GdRh2B2C (space group I4/mmm) / r2SCAN / energy of formation: -0.7 eV/atom
tetragonal CuNa2KO2 (space group I4mm, #107) / r2SCAN / energy of formation: -1.2 eV/atom
orthorhombic Co2ZrSiC (space group Cmcm, #63) / r2SCAN / energy of formation: -0.5 eV/atom
Ba2LaNbO5(O2) (space group Fmm2), no spin / r2SCAN / energy of formation: -2.9 eV/atom
monoclinic IrRhO3 (space group P21/c, #14) / r2SCAN / energy of formation: -0.7 eV/atom
LaTiSbO6 (space group P312) / r2SCAN+rVV10 / energy of formation: -2.9 eV/atom
trigonal Na2B3N3S (space group P321, #150) / r2SCAN+rVV10 / energy of formation: -1.3 eV/atom
AlB2-type Al2Th / r2SCAN / energy of formation: -0.5 eV/atom; vs lab value: formation enthalpy = -140 kJ/mol (298 K, direct synthesis calorimetry)
1T-PtSe2 (space group P-3m1, #164) / r2SCAN+D4 / energy of formation: -0.5 eV/atom
trigonal Tl2Zr2B (space group P-3m1, #164) / r2SCAN / energy of formation: -0.4 eV/atom
orthorhombic Nd8CaS9F8 (space group Amm2, #38) / r2SCAN / energy of formation: -3.2 eV/atom
Na5Ba2Sb3 (space group I4/mmm) / r2SCAN / energy of formation: -0.8 eV/atom
monoclinic WSb2O6 (space group P21/c, #14) / r2SCAN / energy of formation: -1.8 eV/atom
orthorhombic In2RhEu (space group Cmcm, #63) / r2SCAN / energy of formation: -0.7 eV/atom
monoclinic ThCu2Tl2Se4 (space group C2/m, #12) / r2SCAN+rVV10 / energy of formation: -0.9 eV/atom
ErOs2 (space group Fd-3m) / r2SCAN / energy of formation: -0.4 eV/atom
3R-Lu2CCl2 / optB86b-vdW / energy of formation: -1.7 eV/atom
tetragonal GaZnCu2 (space group P4/nmm, #129) / r2SCAN / energy of formation: 0.0 eV/atom
cubic Pb2Rb2O3 (space group I213, #199) / r2SCAN / energy of formation: -1.4 eV/atom
Na3NO4 (space group P-421c) / r2SCAN / energy of formation: -1.1 eV/atom
monoclinic CuLaS2 (space group P21/c, #14) / r2SCAN / energy of formation: -1.7 eV/atom
CaSm2CF4 (space group R-3m) / r2SCAN / energy of formation: -3.2 eV/atom
LaNdPt2InSnGe2 (space group Immm) / r2SCAN / energy of formation: -1.0 eV/atom
trigonal Pt3RhBa4 (space group P-3m1, #164) / r2SCAN / energy of formation: -0.7 eV/atom
orthorhombic SnNiNd (space group Pnma, #62) / r2SCAN / energy of formation: -0.7 eV/atom
monoclinic Sc2SeS2 (space group C2/m, #12) / r2SCAN+D4 / energy of formation: -2.1 eV/atom
tetragonal RaRb2H4 (space group I-42d, #122) / r2SCAN+rVV10 / energy of formation: -0.4 eV/atom
orthorhombic Th3O4NF (space group Imm2, #44) / HSE06 / energy of formation: -3.7 eV/atom
CaRuSi (space group P4/nmm) / r2SCAN / energy of formation: -0.7 eV/atom
monoclinic PbPd2Y2Dy3 (space group C2/m, #12) / r2SCAN / energy of formation: -0.6 eV/atom
TiFeRuSi (space group F-43m) / r2SCAN / energy of formation: -0.7 eV/atom
monoclinic Nb2WO14Se2 (space group C2, #5) / HSE06+D3 / energy of formation: -1.6 eV/atom